Calculated properties

| formula | space group | functional | remark | energy of formation [eV per atom] | expt. |
|---|---|---|---|---|---|
| Cd2PtAg | P4/mmm | LAK | doubtful: it includes the strain energy of another functional's geometry | -0.16 | - |
| TiSi5C6 | P3m1 | MS-B86bl | - | -0.21 | - |
| Ti5Cr | P4/mmm | DFT (r2SCAN) | - | 0.12 | - |
| InGa3Al2Sb6 | Pmm2 | DFT (r2SCAN) | - | -0.23 | - |
| V3Zn4 | P6/mmm | hybrid DFT (HSE06) | - | 0.17 | - |
| NbSiC2 | P63mc | SCAN | - | 0.06 | - |
| Ca2RhPdGa | Imm2 | hybrid DFT (HSE06) | - | -0.79 | - |
| yttrium oxytelluride (Y2O2Te) | P-3m1 | hybrid DFT (HSE06) | - | -3.11 | - |
| LaPdZnGe2 | I-4m2 | hybrid DFT (HSE06) | - | -0.84 | - |
| In2GaAl2P5 | I-4m2 | BLYP | - | -0.54 | - |
| La4Ga4O4Se3S5 | Pm | hybrid DFT (HSE06) | - | -2.02 | - |
| MoRuRhSi | I4/mmm | hybrid DFT (HSE06) | - | -0.59 | - |
| AlIn2B2As5 | Cm | PBEsol+D3(BJ) | doubtful: it includes the strain energy of another functional's geometry | 0.05 | - |
| In2CO | I-42d | DFT (r2SCAN) | - | -0.32 | - |
| HfTiPd | P4/nmm | MACE-MPA-0 (machine-learned potential) | - | -0.48 | - |
| Si3CSn2 | Imm2 | PET-OMAD-S (machine-learned potential) | - | 0.45 | - |
| Cu3AsSe4 | P-43m | DFT (r2SCAN) | - | -0.19 | Cu3AsSe4 (I-42m): formation enthalpy = -150 kJ/mol (at 298 K, by electromotive force measurements) |
| Pd2CuAl | P4/mmm | SevenNet-l3i5 (machine-learned potential) | - | -0.62 | - |
| cubic perovskite BaMoO3 | - | DFT (r2SCAN) | - | -2.62 | formation enthalpy = -289 kcal/mol (298 K) |
| Cd3BeS3Te | R3m | r2SCAN+rVV10 | - | -0.76 | - |
| Ti2Ge | P-62m | hybrid DFT (HSE06) | doubtful: it includes the strain energy of another functional's geometry | -0.69 | - |
| AuCu5 | P-62m | MS-B86bl | - | -0.02 | - |
| PbZn3Se2Te2 | Amm2 | hybrid DFT (HSE06) | doubtful: it includes the strain energy of another functional's geometry | -0.58 | - |
| Ca2Co3Au | R-3m | r2SCAN+rVV10 | - | -0.09 | - |